Calculated properties

compound  symmetry  case  method  result  observed
MoAl₁₂ (001) surface  #204  thickness t = 7.6 Å  DFT-LDA  E_vac − EF 4.19 eV  -
TiMoAl₄ (001) surface  #12  thickness t = 12.1 Å  GGA-PBEsol  mean nearest-neighbour distance 2.642 Å; height difference between the highest and lowest nuclei in the film 10.32 Å; shortest interatomic contact 2.585 Å  -
PdNi  #12  -  GGA-PBEsol  atomic volume 12.6 Å³ per atom  -
L12 Cu3Pd  Pm-3m  -  PET-OMat-S (machine-learned potential)  atomic volume 12.8 Å³ per atom  volume 12.56 Å³/atom (diffraction)
Ag₄TiS₄ (100) surface  #121  thickness t = 11.8 Å  HSE03  electron affinity χ 4.55 eV  -
Be₃Mn (111) surface  #221  thickness t = 7.4 Å  GGA-PBEsol  E_vac − EF 5.23 eV  -
CdHgTe₂  #160  Ga dopant on a Hg site (Ga_Hg), substituted fraction x = 1/7  r2SCAN meta-GGA  cell parameter a 4.647 Å; lattice constant c 22.66 Å; ⟨dNN⟩ (dopant site, 4-fold coordination) 2.694 Å; per-atom volume change ΔV/V0 -0.296 %  -
Sn₂S₃Se  #44  neutral S vacancy defect (v_S) (site 2 of 3), pure-element reservoirs, 24-atom supercell  PET-OMat-S (machine-learned potential)  formation enthalpy 1.33 eV  -